Calculated properties

1. FeSi-type RuSi (space group P213): PBE Voigt-Reuss-Hill Poisson ratio ν_VRH 0.292, longitudinal acoustic velocity (polycrystalline average) 6.481 km s⁻¹, polycrystalline transverse sound velocity 3.512 km s⁻¹, elastic Debye temperature θD 492.3 K
2. Cs2CdPbF6 (space group Fm-3m): PBEsol volume per atom 20 Å³/atom
3. NiCo3GeSi3 (space group Pm): r²SCAN D(E) averaged from about 0.2 eV below to about 0.2 eV above EF 0.341 states/eV per atom
4. LiH (space group Fm-3m): PBEsol theoretical band gap 2.7 eV
5. bct Sn (space group I4/mmm), -1.2% uniaxial strain along [100]: GFN1-xTB (tight binding) volume per atom 20 Å³/atom [measured: unstrained Sn (I4/mmm): volume = 29.51 Å³/atom (diffraction)]
6. AlGaInN3 (space group Cmc2_1), at 2.5 GPa: PBEsol theoretical band gap 1.5 eV
7. SnGeSe2 (space group Cmc2_1): optB88-vdW volume per atom 27 Å³/atom
8. In4SbBi3 (space group Pmma), Pmma order with 25% unlike pairs: PET-OMAD-S (machine-learned potential) energy relative to the I4mm ordering -1.103 meV per atom
9. CaZn3O4 (space group P3m1): MACE-MPA-0 (machine-learned potential) elastic constant C44 12.49 GPa, Voigt-Reuss-Hill Poisson ratio ν_VRH 0.398
10. NbSi2C2Sn (space group P3m1): PBEsol volume per atom 15 Å³/atom
11. GeSiC2 (space group P3m1), P3m1 order with 12% unlike pairs: PBEsol volume per atom 11 Å³/atom
12. stannic oxide (space group P6_222): SevenNet-l3i5 (machine-learned potential) volume per atom 24 Å³/atom [measured: SnO2 (P42/mnm): volume = 11.92 Å³/atom (diffraction)]
13. H2PbAlO2F3 (space group P-1), +1.2% biaxial strain in the (001) plane: PBE volume per atom 12 Å³/atom [measured: unstrained H2PbAlO2F3 (P-1): volume = 11.03 Å³/atom (diffraction)]
14. Al2CuCo (space group Cmme), +3% biaxial strain in the (001) plane, other dimensions held: PBE D(E) averaged from about 0.2 eV below to about 0.2 eV above EF 0.138 states/eV per atom
15. Y2ScAlN4 (space group R3m): PET-OMat-S+D3(BJ) (machine-learned potential) (remark: without LO-TO splitting) top zone-centre optical mode 642 cm-1
16. HfZr3O8 (space group I-42m): PBE+rVV10L theoretical direct band gap 4.254 eV
17. WTe2, sheet: CHGNet 0.3.0 (machine-learned potential) (remark: without LO-TO splitting) top zone-centre optical mode 184 cm-1
18. TaHfSe2Te2, isolated sheet: WC D(E) averaged from about 0.2 eV below to about 0.2 eV above EF 0.454 states/eV per atom
19. Zn8SSe4Te3 (space group P3m1): PBE volume per atom 25 Å³/atom
20. tungsten trisulphide (space group P-42_1m), at 2 GPa: PBE+D3(BJ) cell length a 10.76 Å, c-axis length 3.613 Å, crystallographic density Dx 4.445 g/cc, mean nearest-neighbour distance 2.172 Å, d_min(S–first shell) 2.130 Å, d_max from S to its first coordination shell 2.301 Å
21. Co7Mo3Nb2Zr (space group R3m): PBEsol magnetic moment per atom 0.1 μB/atom
22. PbO, sheet, -0.5% biaxial strain in its plane: LDA theoretical band gap 2.5 eV
23. Al3P2Sb (space group P3m1): MACE-MPA-0 (machine-learned potential) elastic constant C44 31.53 GPa, Voigt-Reuss-Hill Poisson ratio ν_VRH 0.309, empirically predicted hardness HV 5.172 GPa, longitudinal acoustic velocity (polycrystalline average) 6.268 km s⁻¹, polycrystalline transverse sound velocity 3.296 km s⁻¹, elastic Debye temperature θD 384.6 K
24. β-tungsten diphosphide, +2% uniaxial strain along [010]: PBE cell length a 3.175 Å, lattice constant b 11.44 Å, c-axis length 4.976 Å, crystallographic density Dx 9.034 g/cc, mean nearest-neighbour distance 2.287 Å, d_min(P–first shell) 2.178 Å [measured: WP2 (Cmc21): a = 3.168, b = 11.165, c = 4.975 Å (295 K, X-ray diffraction, on the paper's own axes); unstrained WP2 (MoP2 type, Cmc21): density = 9.17 g/cm³]
25. Cd7S5Se2 (space group I-4m2), +2.25% shear strain between [001] and [110]: PBEsol theoretical band gap 0.8 eV
26. Hf2CN (space group R-3m), +1% biaxial strain in the (11-20) plane: PBE volume per atom 12 Å³/atom
27. Co3Fe2Ni (space group Pmm2): MACE-MPA-0 (machine-learned potential) (remark: without LO-TO splitting) top zone-centre optical mode 230 cm-1
28. BST50 (space group P4/mmm): r²SCAN theoretical direct band gap 2.429 eV [measured: BaSrTi2O6 (alloy, Pm-3m): smallest direct gap = 3.96 eV (film, optical transmittance)]
29. CuFeSe2 (space group R-3m), started as C2/m: r²SCAN (remark: doubtful: it includes the strain energy of another functional's geometry) energy difference ΔE with respect to the R-3m phase 0.10 meV per atom
30. cubic K2SiF6 (space group Fm-3m), +3% biaxial strain in the (001) plane, other dimensions held: B3LYP theoretical direct band gap 9.251 eV [measured: unstrained K2SiF6 (Fm-3m): optical gap = 9.6 eV (powder, 7.3 K, exciton peak in synchrotron VUV luminescence excitation spectrum)]
31. In5P2As2Sb (space group Imm2), +3% biaxial strain in the (001) plane: PBE cell length a 4.504 Å, lattice constant b 22.57 Å, c-axis length 5.964 Å, crystallographic density Dx 4.971 g/cc, mean nearest-neighbour distance 2.659 Å, d_min(P–first shell) 2.603 Å
32. CuGaSTe (space group Pm): PBE D(E) averaged from about 0.2 eV below to about 0.2 eV above EF 0.693 states/eV per atom